{"formula": "Cd2CrAl3O8", "sg": "R-3m", "case": "+3.38% shear strain between [11-20] and [0001]", "xc": "HLE17", "maximum local spin moment [μB]": 3.070}
{"formula": "Sc2Ni3Cu3", "sg": "R32", "xc": "MACE-MPA-0 (machine-learned potential)", "average volume per atom [Å^3/atom]": 13.9}
{"formula": "cobalt metagermanate", "sg": "R32", "case": "↑↓↑↓ spin stacking of (10-10) planes", "xc": "BEEF-vdW", "remark": "doubtful: it includes the strain energy of another functional's geometry", "energy relative to the ferromagnetically initialized state [meV per Co atom]": -1.26}
{"formula": "Ti5Co7", "sg": "P-3m1", "xc": "SevenNet-l3i5 (machine-learned potential)", "C44 [GPa]": 29.51, "polycrystalline Poisson's ratio ν (Hill average)": 0.382, "polycrystalline longitudinal sound velocity [km/s]": 6.037, "transverse elastic wave velocity in the polycrystal [km/s]": 2.638, "Debye temperature from elastic constants [K]": 380.5}
{"formula": "Ti2S", "sg": "P63/mmc", "xc": "HSE", "bulk modulus B_0 [GPa]": 145}
{"formula": "SiC", "sg": "P3m1", "case": "-2% uniaxial strain along [1-100]", "measured": "unstrained SiC (4H, P63mc): hole mass = 1 m_e (300 K)", "xc": "r²SCAN", "hole effective mass m_h* harmonically averaged over directions [m₀]": 0.603, "median of the energy distribution of optical transitions [eV]": 8.089, "E(ε) − E(0) [meV per atom]": 6.624, "uniaxial stress σ (positive in tension) [GPa]": -10.23}
{"formula": "Co5NiTe8", "sg": "F-43m", "xc": "GGA-PBEsol", "E_form [eV/atom]": -0.22}
{"formula": "Au3Cu", "sg": "I4/mmm", "measured": "Au3Cu (Pm-3m): volume = 15.58 Å³/atom (diffraction)", "xc": "LDA", "average volume per atom [Å^3/atom]": 15.4}
{"formula": "KLiZn3O4", "sg": "Cm", "case": "under biaxial strain of +1% in the (001) plane", "xc": "HSE", "calculated smallest valence-to-conduction band gap at the same k-point [eV]": 3.326}
{"formula": "4H-germanium", "sg": "P63/mmc", "case": "shear strain of +4.5% between the [11-20] and [1-100] directions", "xc": "r²SCANh", "calculated E_g [eV]": 0.46}
{"formula": "AlB3N2As2", "sg": "Pmm2", "xc": "HSE06+D3", "average volume per atom [Å^3/atom]": 14.5}
{"formula": "Ga8TeSe4S3", "sg": "P3m1", "case": "under biaxial strain of -0.8% in the (0001) plane", "xc": "HSE06+D3", "average volume per atom [Å^3/atom]": 24.3}